First-principles data

When LuNiSb (F-43m) is measured, the volume is 20.04 Å³/atom (diffraction). With PET-OMat-S (machine-learned potential), we obtain for half-Heusler LuNiSb a volume of 20.4 Å³/atom. Experiment gives unstrained Mn1 Te1 (P63/mmc) a volume of 24.89 Å³/atom (diffraction). Calculations on Mn1 Te1 (space group #36) (+2.4% uniaxial strain along [100]) with DFT (PBEsol) yield a volume of 29.1 Å³/atom. Calculations on Al7 Zr1 (space group #225) with PET-MAD-S 1.6 (machine-learned potential) yield a volume of 16.9 Å³/atom. With DFT (PBEsol), we obtain for V2MoTi (space group Immm) a volume of 14.2 Å³/atom. As measured, PdSi (Pnma) has a volume of 14.65 Å³/atom (diffraction). Calculations on MnP-type PdSi (space group Pnma) with optB88-vdW yield a volume of 15.4 Å³/atom. Calculations on Co1 Fe2 Ni3 Pt6 (space group #12) with r2SCAN meta-GGA yield a volume of 13.5 Å³/atom. With SevenNet-l3i5 (machine-learned potential), we obtain for Au2Cu2SnSb (space group I4mm) a volume of 19.0 Å³/atom. Calculations on infinite-layer SrCuO2 (space group P4/mmm) with r2SCAN meta-GGA yield a volume of 13.2 Å³/atom. Calculations on Ba2SrY (space group Pmmm) with TM yield a volume of 47.9 Å³/atom. With OFR2, we obtain for RhCu2Ag2 (space group C2/m) a volume of 14.0 Å³/atom. With DFT-LDA, we obtain for WTi2S5Te (space group P3m1) a volume of 18.3 Å³/atom. With r2SCAN meta-GGA, we obtain for Al3 Pt1 Rh2 (space group #123) a volume of 13.6 Å³/atom. With MACE-MPA-0 (machine-learned potential), we obtain for Br3 Cl1 Ge1 Na2 (space group #71) a volume of 31.6 Å³/atom. With HSE06 hybrid DFT, we obtain for antiperovskite Sr3SnO (space group #221) (-0.8% uniaxial strain along [001]) a volume of 27.1 Å³/atom. Calculations on ordered CdSe0.2Te0.8 (space group #160) (-3% biaxial strain in the (0001) plane) with PET-OMat-S (machine-learned potential) yield a volume of 33.7 Å³/atom. Calculations on Hf2 Pt1 S5 Se1 (space group #156) (+2% uniaxial strain along [1-100]) with HSE06+D3(BJ) yield a volume of 20.5 Å³/atom.